First-principles data

## Ba3PtAu2Al9 in P4/nmm
DFT (r2SCAN) results
magnetic moment per atom: 0.00 μ_B/atom

## ε-bismuth trioxide
DFT (r2SCAN) results
calculated electronic band gap: 2.69 eV
experimental value: Bi2O3 (monoclinic alpha (JCPDS 71-2274), P21/c): band gap = 2.79 eV (powder, UV-vis diffuse reflectance)

## TlCu3O4 in P4/mmm
r2SCAN+U+rVV10 results
magnetic moment per atom: 0.00 μ_B/atom

## AgO$_{28}$Ta$_4$Y$_{11}$ in P2, monoclinic, (1 0 1)-oriented surface
DFT (r2SCAN) results
surface energy per unit area: 0.98 J/m²

## NaNbO$_4$Tl$_2$ in Pmn2$_1$, orthorhombic
hybrid DFT (HSE06) results
magnetic moment per atom: 0.00 μ_B/atom

## ordered Hf$_{0.25}$Ti$_{0.75}$C in R$\bar{3}$m, rhombohedral
DFT-PBEsol results
formation energy from the elements: -0.89 eV per atom

## Ca3N2 in Pbcn
DFT (r2SCAN) results
calculated density: 2.84 g/cc
E$_{hull}$ (compound itself excluded from the hull): 32 meV/atom
atomization energy per atom: 4.09 eV per atom
experimental value: Ca3N2 (hexagonal): density = 2.63 g/cm³ (290 K)

## Ge$_4$O$_{32}$RhSbSn$_{10}$ in Cm, monoclinic
hybrid DFT (HSE06) results
magnetic moment per atom: 0.00 μ_B/atom